First-principles data

Ir1 Nb1 Sr1(100) surface in P4/nmm, t_film = 11.3 Å by DFT-r2SCAN → surface formation energy 1.40 J m-2
S6 Sn3 Te2 Zr1 in Cm, chlorine substitutional on sulfur (site 2 of 4), 1 out of 12 by TASK → density of states N(E) averaged over approximately E_F ± 0.4 eV 0.205 states/eV per atom
Fe5Si3 in P63/mcm by HSEsol → density of states N(E) averaged over approximately E_F ± 0.4 eV 0.253 states/eV per atom, spin polarization around the Fermi energy -27.00 %, maximum local spin moment 2.510 Bohr magnetons [experiment: ordered moment = 1.05 μB (Mn5Si3 type, for Fe, one of two inequivalent Fe sites)]
Se1 Te2 Ti3 in C2/m by r²SCAN+D3(BJ) → average distance between Te and its 5 nearest neighbours 2.803 Å, average distance between Se and its 5 nearest neighbours 2.620 Å
zincite (zinc monoxide), beryllium substitutional on zinc, 1 out of 18 by SevenNet-0 (machine-learned potential) → substitution energy -2.11 eV
Mn3Se4Te2 in P3m1, neutral Mn vacancy (site 2 of 3), 36-atom cell, from the pure elements by DFT (LDA) (remark: doubtful: it includes the strain energy of another functional's geometry) → formation enthalpy 3.19 eV
Ni1 Pd2 Sc4 Zn1(11-20) surface in R-3m, t_film = 11.5 Å by optPBE-vdW → WF 3.70 eV
Co4 Fe1 Zr1 in F-43m, aluminum substitutional on iron, 1 out of 4 by r²SCAN+rVV10 → substitution energy -0.64 eV
Pu1 Zn2 in Fd-3m by DFT-PBEsol → atomic volume 17.7 Å³/atom [experiment: volume = 19.47 Å³/atom (diffraction)]
Ca2NiC2 in P-3m1 by DFT-PBEsol → cell parameter a 4.427 Å, cell parameter along the c axis 4.943 Å, density 3.223 g/cm^3, ⟨d_NN⟩ 1.936 Å, min. internuclear distance 1.333 Å
Cu2 Nb1(100) surface in I4/mmm, t_film = 8.1 Å by DFT-r2SCAN → density of states N(E) averaged over approximately E_F ± 0.2 eV 0.763 states/eV per atom
Ag1 La2 Pd4 Si3 in P-4m2, gold substitutional on palladium (site 2 of 3), 1 out of 16 by DFT-r2SCAN → density of states N(E) averaged over approximately E_F ± 0.4 eV 0.517 states/eV per atom
ordered PtS0.5Se1.5 in Pm, freestanding sheet, 1L by HSE06+D3 → calculated VBM–CBM gap 2.02 eV
As5 Ga3 In3 P1 in Pm by DFT-r2SCAN → cell parameter a 5.856 Å, length of lattice vector b 4.134 Å, cell parameter along the c axis 12.42 Å
CoCu2Al4 in R-3m, neutral Co vacancy, 28-atom cell by DFT-PBEsol → average outward displacement of the defect's nearest neighbors -0.019 Å, maximum atomic displacement in the host lattice 0.053 Å
SrAuP in P-6m2 by DFT-PBEsol (remark: without LO-TO splitting) → top zone-centre optical mode 238 1/cm